compound; symmetry; measured; method; volume [Å^3/atom]
rhombohedral BP; R3m; BP (F-43m): volume 11.77 Å³/atom (diffraction); PBE0; 12
cubic RhRuTi₂; Fm3̄m; -; DFT-r2SCAN; 15